Computed values

Crystal	Symmetry	System	Functional	Remark	net spin moment [μ_B/atom]	measured
Mn2CoAl	F-43m, No. 216	+0.5% uniaxial strain along [001]	WC	-	1.86	Mn2CoAl (F-43m): net moment = 0.482 μB/atom (on a polycrystal)
orthorhombic CuGeO3	Pmma, No. 51	-0.5% biaxial strain in the (001) plane	optB86b-vdW+U	not the ground state	0.20	-
MnAgZnIn	P4mm	-0.75% uniaxial strain along [110]	AM05	-	0.75	-
Co3Ag2Al	C2/m, No. 12	-	PBEsol	-	0.76	-
Mn3RhAs	P-4m2	-	PBEsol	-	0.00	-
Li2CrOF5	Cm, No. 8	on the lattice of Li2MoOF5	AM05	-	0.11	-
CdRhF6	R-3	-	r2SCAN	-	0.12	-
BaIrF6	R-3m, No. 166	+1.5% biaxial strain in the (11-20) plane	HSE06	-	0.12	-
ordered MnAl0.25In0.75	I4/mmm, No. 139	-	PBEsol	-	1.32	-
tetrataenite (NiFe)	-	-3% uniaxial strain along [100]	LDA	-	1.39	unstrained Fe0.5Ni0.5 (alloy, Fm-3m): saturation moment per atom = 1.65 μB (magnetisation)
Co4Ga3Ge	P4/mmm, No. 123	-0.5% uniaxial strain along [110]	PBEsol	-	0.18	-
CrIr3	Pm-3m, No. 221	-	WC	-	0.29	-
Ni2CoIn3	Cmmm, No. 65	on the lattice of Ni2AuIn3	PBEsol	-	0.09	-
V3CrRu4	Im-3m	-	PBEsol	-	0.43	-
hexagonal Mn3Ge	-	-	r2SCAN+rVV10	-	2.60	Mn3Ge (D0_22, I4/mmm): saturation moment per atom = 0.23 μB (298 K, composition Mn3.4Ge)
MnIr5	P2/m, No. 10	-	optPBE-vdW	-	0.30	-